[MACE-MPA-0 (machine-learned potential)] Ti3NiPd2Ge3 (space group Amm2) (remark: without LO-TO splitting): highest zone-center phonon frequency = 255 cm⁻¹
[PET-MAD-S 1.6 (machine-learned potential)] BaMgTe2 (space group R3m, rhombohedral) (remark: without LO-TO splitting): highest zone-center phonon frequency = 225 cm⁻¹
[PET-MAD-S 1.6 (machine-learned potential)] LiVS3 (space group Cm) (remark: without LO-TO splitting): highest zone-center phonon frequency = 550 cm⁻¹
[HSE06] Cs2LiInCl6 (space group P-3m1) (remark: without LO-TO splitting): highest zone-center phonon frequency = 325 cm⁻¹ [expt.: Cs2LiInCl6 (R-3m): highest zone-centre phonon 321 cm⁻¹ (powder, Raman)]
[PBEsol] Ni4MnGe3 (space group Im-3m) (remark: not the ground state; without LO-TO splitting): highest zone-center phonon frequency = 258 cm⁻¹
[SevenNet-0 (machine-learned potential)] TaVIr6Al4 (space group I4/mmm), +2.4% uniaxial strain along [001] (remark: without LO-TO splitting): highest zone-center phonon frequency = 371 cm⁻¹
[MACE-MPA-0+D3(BJ) (machine-learned potential)] AlPSe3 (space group C2/m) (remark: without LO-TO splitting): highest zone-center phonon frequency = 342 cm⁻¹
[PBEsol] Ca2HfZrSbP3 (space group Pm, monoclinic), (001) in-plane biaxial strain of -0.5% (remark: without LO-TO splitting): highest zone-center phonon frequency = 322 cm⁻¹
[PBEsol] KRhO2 (space group P63/mmc, hexagonal) (remark: without LO-TO splitting): highest zone-center phonon frequency = 524 cm⁻¹
[HSE06] YScIn2N4 (space group I4/mmm, tetragonal), at a pressure of 8 GPa (remark: without LO-TO splitting): highest zone-center phonon frequency = 541 cm⁻¹
[r2SCAN] Na3InP2O8 (space group C2/m, monoclinic) (remark: without LO-TO splitting): highest zone-center phonon frequency = 1171 cm⁻¹
[r2SCAN] Mn5Al2 (space group C2/m, monoclinic), at a pressure of 6 GPa (remark: without LO-TO splitting): highest zone-center phonon frequency = 440 cm⁻¹
[HSE06] CrB-type scandium monosilicide (remark: without LO-TO splitting): highest zone-center phonon frequency = 400 cm⁻¹
[PET-OMAD-S (machine-learned potential)] MgSO4 (space group Cmcm), at 2.5 GPa (remark: without LO-TO splitting): highest zone-center phonon frequency = 1255 cm⁻¹ [expt.: MgSO4 (Pnma) at ambient pressure: highest zone-centre phonon 1256 cm⁻¹ (powder, Raman spectroscopy)]
[PBEsol] Ge5SSeTe3 (space group Cm, monoclinic), (001) in-plane biaxial strain of -1% (remark: without LO-TO splitting): highest zone-center phonon frequency = 230 cm⁻¹
[r2SCAN] In2AlAs2Sb (space group I-4m2, tetragonal), at a pressure of 3 GPa (remark: without LO-TO splitting): highest zone-center phonon frequency = 345 cm⁻¹